formula & symmetry & case & theory & remark & result & experiment \\
\hline
Nb2TiZnO8 & P2 & - & r2SCAN & - & a-axis length 4.699 Å; lattice parameter b 5.687 Å; c-axis lattice parameter 4.958 Å & - \\
Ge3Si6C & R3m & (11-20) surface, 5.6 Å film & HSE06 & doubtful: the cells may differ in a second way, such as a distortion that only some of them made, so their differences needn't come from the stated change & average DOS within approximately ±0.2 eV of the Fermi level 0.200 states/eV per atom & - \\
W2Mo3S2Se8 & - & V substituting for Mo (site 3 of 3) in a sheet, 1 in 6 & r2SCAN & doubtful & net spin magnetic moment per cell 1 Bohr magnetons & - \\
AlCuCoTi & F-43m & W(Ti), on 1 of 8 sublattice sites & r²SCAN+SOC & - & average DOS within approximately ±0.4 eV of the Fermi level 0.685 states/eV per atom & - \\
Cr3RbCs2Se6 & Cm & - & r2SCAN & - & formation energy -1.07 eV per atom & - \\
W2Mo3S6Se4 & Cm & sheet, 2 layers & r²SCAN+D3(BJ) & - & theoretical smallest valence-to-conduction band gap at the same k-point 1.646 eV & - \\
MoCrC & Ima2 & - & PBEsol & - & mean atomic volume 10.2 Å³/atom & - \\
Ti5Ge2Sb & I4/mcm & Ti(i)^{0}, 32-atom cell, μi = μi(pure element) & r2SCAN & - & E_form 3.28 eV & - \\
ordered Mg0.125Cd0.875S & P3m1 & Hg(Cd) (site 2 of 3), on 1 of 14 sublattice sites & r2SCAN & - & a-axis length 8.298 Å; c-axis lattice parameter 6.743 Å; average distance from the dopant site to its 4 nearest neighbors 2.568 Å; volumetric strain based on volume per atom 0.180 % & - \\
RbIO3 (rubidium iodate) & Pmn21 & - & LDA & - & theoretical energy gap 2.86 eV & RbIO3 (R3m): band gap 4.0 eV (powder) \\
Sc10Sb3Te3 & P-62m & I substituting for Te, 1 in 6 & HSE06 & - & ΔE_sub 1.79 eV & - \\
PtPdCaGe2 & I-4m2 & (100) facet, t_film = 4.3 Å & PBEsol & - & workfunction 4.01 eV & - \\